Calculations on Mg3BN3 (magnesium boronitride) [P4/mmm, no. 123] with MACE-MPA-0 (machine-learned potential) yield a volume of 10.9 Å³ per atom. As measured, Mg3BN3 (P63/mmc) has a volume of 12.46 Å³/atom (diffraction). Calculations on rock-salt cadmium(II) selenide (+2% equibiaxial strain in (001)) with HSE06 yield a volume of 23.6 Å³ per atom. Measurements on unstrained CdSe (P63mc) find a volume of 28.05 Å³/atom (diffraction). Calculations on C3Mo4 [I4/mmm, no. 139] with r²SCAN yield a volume of 11.3 Å³ per atom. With r²SCAN, we obtain for SrScAlTeSe3 [Aem2] a volume of 29.9 Å³ per atom. Calculations on PbSi5 [C2/m, no. 12] with GGA-PBEsol yield a volume of 22.7 Å³ per atom. Calculations on Al4As4InSb [Imm2, no. 44] (+0.5% equibiaxial strain in (001)) with GGA-PBEsol yield a volume of 25.2 Å³ per atom. Calculations on CsHSe [Ama2, no. 40] with PET-MAD-S 1.6 (machine-learned potential) yield a volume of 33.2 Å³ per atom. With PET-MAD-S 1.6 (machine-learned potential), we obtain for CGe2SiSn4 [Amm2, no. 38] a volume of 25.0 Å³ per atom. Calculations on FeOCl-type zirconium chloronitride with LDA yield a volume of 18.6 Å³ per atom. Experiment gives ZrNCl (R-3m) a volume of 17.29 Å³/atom (diffraction). Calculations on AuMgNNi2 [P4/mmm, no. 123] with HSE12s yield a volume of 12.1 Å³ per atom. With TM, we obtain for Ru4TiY3 [P4/mmm, no. 123] a volume of 18.0 Å³ per atom. With LDA, we obtain for rock-salt burnt lime [Fm-3m, no. 225] (under 4 GPa) a volume of 12.7 Å³ per atom. Measurements on CaO (Fm-3m) at ambient pressure find a volume of 13.94 Å³/atom (298 K, diffraction).